Simulation summary

We ran GGA-PBEsol on tetragonal ordered InP$_{0.5}$As$_{0.5}$ (P$\bar{4}$m2) ([001], [100] shear strain component = +6.75%) and found that its strain energy is 14.43 meV atom⁻¹ and its shearing stress is 2.572 GPa.
When tetragonal Al$_{2}$CuNi (P4/mmm) (+2% equibiaxial strain in (001), other strain components zero) is calculated with TPSS, the DOS near E$_{F}$ (about ±0.2 eV) is 0.254 states/eV per atom.
When orthorhombic Ge$_{4}$Ni$_{3}$Ru$_{5}$ (Pmm2) is calculated with vdW-DF, the DOS near E$_{F}$ (about ±0.4 eV) is 0.899 states/eV per atom.
When Co3Ni4Ge4 (P3m1) (-1% biaxial strain in the (11-20) plane) is calculated with PET-OMat-S (machine-learned potential), the strain energy is 1.822 meV atom⁻¹ and the average in-plane normal stress (+ tensile, − compressive) is -2.423 GPa.
We ran GGA-PBE on tetragonal vanadium mononitride (P4/nmm) (pressure: 2 GPa) and found that its volume change is -0.679 %.
When trigonal FMn$_{7}$NaO$_{7}$ (P3m1) (under uniaxial strain of -1.6% in the [0001] direction) is calculated with GGA-PBEsol (remark: not the ground state), the largest local spin magnetic moment μ$_{spin}$ is 4.456 μB.
We ran GGA-PBE on trigonal AgCo (P$\bar{3}$m1) and found that its DOS near E$_{F}$ (about ±0.2 eV) is 0.611 states/eV per atom, its Fermi velocity averaged over the Fermi surface is 4.653 10⁵ m/s, its spin polarisation near the Fermi level is -51.34 %, its largest local spin magnetic moment μ$_{spin}$ is 1.738 μB, its orientationally averaged unscreened plasma frequency is 6.365 eV and its Drude plasma frequency for light polarized in the basal plane is 6.671 eV.
In the lab, NiO (Fm-3m) shows a highest zone-centre phonon of 399 cm⁻¹ (at room temperature, by infrared reflectivity, on a single crystal). When rock-salt nickel(II) oxide is calculated with MACE-MPA-0 (machine-learned potential) (remark: not the ground state; without LO-TO splitting), the highest-frequency Γ mode without LO–TO splitting is 272 cm⁻¹.
When rock-salt cesium bromide (Fm$\bar{3}$m) (pressure: 1 GPa) is calculated with GGA-PBEsol, the atomic volume is 43.5 Å^3/atom.
We ran B3LYP on tetragonal BrCs$_{3}$I$_{2}$ (I4/mmm) and found that its theoretical E$_{gap}$ is 5.34 eV.
When a free-standing 2D crystal of ordered SnSe$_{0.5}$Te$_{0.5}$ (ε$_{biax}$ = +2% in plane) is calculated with GGA-PBEsol (remark: doubtful: the k-points may have missed a band edge, or a crossing of bands), the harmonic average of the effective mass of holes over crystal directions is 0.077 m₀.
When orthorhombic ordered Cd$_{0.375}$Hg$_{0.375}$Zn$_{0.25}$Se (Cmm2) is calculated with GGA-PBE, the ΔE$_{f}$ is -0.47 eV per atom.
We ran PET-OMat-S (machine-learned potential) on orthorhombic CGe$_{3}$Si$_{3}$Sn (Amm2) and found that its incompressibility is 68 GPa.
We ran GGA-PBE on NbW2Mo2Si10 (Fmmm) and found that its theoretical E$_{gap}$ is 0.00 eV.
We ran GGA-PBEsol on tetragonal ordered Si$_{0.5}$Ge$_{0.5}$ (I$\bar{4}$m2) (under uniaxial strain of +3% in the [110] direction) and found that its atomic volume is 21.6 Å^3/atom.
When PtNi3Ge2Si2 (P4mm) is calculated with SevenNet-l3i5 (machine-learned potential), the C11 is 136.1 GPa, the C12 is 143.8 GPa, the C13 is 138.6 GPa, the C33 is 304.5 GPa and the C44 is 39.10 GPa.
When cubic PbTiO3 (Pm-3m) is calculated with r2SCAN meta-GGA (remark: doubtful), the electron effective mass is 0.72 m₀.
When monoclinic ordered CuIn$_{0.5}$Ga$_{0.5}$O$_{2}$ (C2/m) (pressure: 5 GPa) is calculated with MACE-MPA-0 (machine-learned potential), the atomic volume is 12.4 Å^3/atom.
When orthorhombic BaHf$_{2}$O$_{6}$Pb (Pmm2) is calculated with r2SCAN meta-GGA, the electron effective mass is 0.90 m₀.
When trigonal MoSSe (P3m1) is calculated with DFT-LDA, the atomic volume is 18.3 Å^3/atom.
When orthorhombic BiO$_{6}$ScSn$_{2}$ (Imm2) ((001) biaxial strain, ε = -1.5%) is calculated with GGA-PBE, the harmonic average of the effective mass of holes over crystal directions is 0.894 m₀, the strain energy is 4.021 meV atom⁻¹ and the average in-plane normal stress (+ tensile, − compressive) is -2.651 GPa.
When anatase titania (I4$_{1}$/amd) (under uniaxial strain of -0.5% in the [110] direction) is calculated with GGA-PBE, the mean transverse normal strain is 0.212 %.
We ran rev-vdW-DF2 on orthorhombic ordered WS$_{1.5}$Te$_{0.5}$ (Imm2) (+1% [100] uniaxial strain, lateral dimensions fixed) and found that its theoretical E$_{gap}$ is 0.27 eV.
When Pb2SnTiO6 (Amm2) is calculated with GGA-PBE, the atomic volume is 13.8 Å^3/atom.
We ran PBE+U on tetragonal Ca$_{2}$O$_{10}$RbV$_{3}$ (P4/mmm) and found that its largest local spin magnetic moment μ$_{spin}$ is 0.000 μB.
We ran PW91 on BaAl2HfO6 (P4/mmm) and found that its atomic volume is 10.8 Å^3/atom.
When HfNb4C2N3 (R3m) (-0.8% biaxial strain in the (0001) plane) is calculated with GGA-PBEsol, the cell length a is 3.108 Å, the c lattice constant is 38.78 Å, the D$_{calc}$ is 9.464 g/cm3, the mean nearest-neighbour distance is 2.193 Å, the minimum first-shell coordination distance d$_{min}$ of N is 2.179 Å and the distance from nitrogen to the furthest atom in its first coordination sphere is 2.251 Å.
When hexagonal GST-147 (-2.4% equibiaxial strain in (0001), other strain components zero) is calculated with rVV10, the strain energy is 11.94 meV atom⁻¹ and the average in-plane normal stress (+ tensile, − compressive) is -2.539 GPa.
When trigonal ordered MoSe$_{1.5}$Te$_{0.5}$ (P3m1) (ordered P3m1 structure with 24% unlike-atom pairs) is calculated with PET-OMat-S+D3(BJ) (machine-learned potential), the E$_{rel}$ (reference: P3m1 ordering, 6% unlike pairs) is -0.203 meV atom⁻¹.
When rhombohedral AlInMgO$_{4}$ (R3m) is calculated with GGA-PBE, the incompressibility is 155 GPa.
As measured, unstrained NaC (I41/acd) has a volume of 17.13 Å³/atom (diffraction). We ran GGA-PBE on tetragonal sodium carbide (I4$_{1}$/acd) ((001) biaxial strain, ε = +1.5%) and found that its atomic volume is 18.5 Å^3/atom.
When monoclinic Ba$_{2}$O$_{9}$SrTi$_{3}$ (Pm) ((001) biaxial strain, ε = -1.2%) is calculated with B3LYP, the theoretical direct gap E$_{g}$,dir is 4.136 eV.